Formula; Symmetry; Case; Theory; Remark; Result; experimental value
niobium diselenide; P63/mmc; Ir substitutional on Nb (site 2 of 2), 1 of 12 replaced; HSE06+D3(BJ); -; density of states within about 0.4 eV of the Fermi level 0.493 states/eV per atom; -
MnFeSi; P-62m; Al substitutional on Fe, 16.7% Al doping; rev-vdW-DF2; -; "density of states within about 0.4 eV of the Fermi level 0.629 states/eV per atom; spin polarisation near the Fermi level -17.96 %; net spin moment of the cell 24.18 μB; largest spin moment on one atom 2.789 μB"; -
TaNbMo6; P4/mmm; Cr substitutional on Nb, 1 of 4 replaced; mBEEF; -; density of states within about 0.4 eV of the Fermi level 0.509 states/eV per atom; -
Pd2Ag7; P-31m; -; r2SCAN; doubtful; density of states within about 0.4 eV of the Fermi level 0.337 states/eV per atom; -
AuGeAs2; I-42d; neutral Ge vacancy, 32-atom cell, from the pure elements; PBEsol; -; formation energy 1.87 eV; -
Ag2GeS3; Imm2; (100) slab, 7.6 Å thick layer; r2SCAN; -; calculated band gap 1.45 eV; bulk Ag2GeS3 (Cmc21): band gap = 2.04 eV (powder, UV-vis diffuse reflectance)
La4AgAl; P4/mmm; (101) surface, 10.9 Å film; PBEsol; -; density of states within about 0.2 eV of the Fermi level 1.187 states/eV per atom; -
Nb5WC3; P3m1; Zr substitutional on W, 1 of 4 replaced; HSE06; -; substitution energy -0.89 eV; -
CsCuCdSe2; C2/m; neutral Cu-site vacancy, supercell of 30 atoms; r2SCAN; -; "net spin moment of the cell 1 μB; largest spin moment on one atom 0.100 μB"; -
MgCu2O3; Pmmn; Al substituting for Mg, 1 in 8; r2SCAN; -; "lattice constant a 4.030 Å; lattice constant b 9.362 Å; lattice constant c 3.143 Å; mean distance from the doped site to its 6 nearest neighbours 1.947 Å; change in volume per atom -0.804 %"; -
In6AlSb7; R3; neutral Al-on-In antisite (site 2 of 2), 42-atom cell, μ_i = μ_i(pure element); SOGGA; doubtful: it includes the strain energy of another functional's geometry; formation energy 0.12 eV; -
Ta2MoN3; P-6m2; neutral Mo-site vacancy, supercell of 24 atoms; LDA; -; density of states within about 0.4 eV of the Fermi level 0.327 states/eV per atom; -